First-principles data

According to PBE, the potassium lithium sulfide KLiS (space group P4/nmm) has a volume per atom of 22 Å³/atom.
At the r²SCAN level, G-phase Sc6Co16Si7 shows a volume per atom of 13 Å³/atom.
According to r2SCAN+D3, orthorhombic BaZn2As2 has a volume per atom of 23 Å³/atom. Experimentally, it has a volume of 23.19 Å³/atom (diffraction).
According to r²SCAN, the cesium scandium oxide CsScO2 (space group Fd-3m) has a volume per atom of 23 Å³/atom.
At the PBE level, the cobalt chloride Co9Cl (space group P4/nmm) shows a volume per atom of 13 Å³/atom.
At the r²SCAN level, the Mn-Pt-Ga compound Mn6Pt7Ga2 (space group I4mm) shows a volume per atom of 15 Å³/atom.
According to PBE, the barium manganese antimonide BaMnSb2 (space group I4/mmm) has a volume per atom of 30 Å³/atom. Measurements on BaMnSb2 (I4/mmm) find a volume of 31.22 Å³/atom (diffraction).
At the PBE level, CaGa2Al2As4 (space group P-3m1) shows a volume per atom of 24 Å³/atom.
At the r²SCAN level, rutile cobalt dioxide shows a volume per atom of 9 Å³/atom. Measurements on CoO2 (Cm) find a volume of 10.12 Å³/atom (diffraction).
According to r²SCAN, HfClF3 (space group I4mm) has a volume per atom of 19 Å³/atom.
At the r²SCAN level, Li2Ag2SiTe4 (space group Ccce) shows a volume per atom of 29 Å³/atom.
According to r²SCAN, Ba2Rh9In7 (space group P6/mmm) has a volume per atom of 21 Å³/atom.
According to r2SCAN+U, the lithium nickel cobalt oxide Li3Ni2CoO6 (space group C2/m) has a volume per atom of 8 Å³/atom.
At the r²SCAN level, the Ti-V-Ni compound TiVNi (space group Cmcm) shows a volume per atom of 14 Å³/atom.
According to HSE06, rubidium lead fluoride (space group R3c) has a volume per atom of 21 Å³/atom.
According to r2SCAN+U, LaSc(BO3)2 (space group R-3) has a volume per atom of 12 Å³/atom.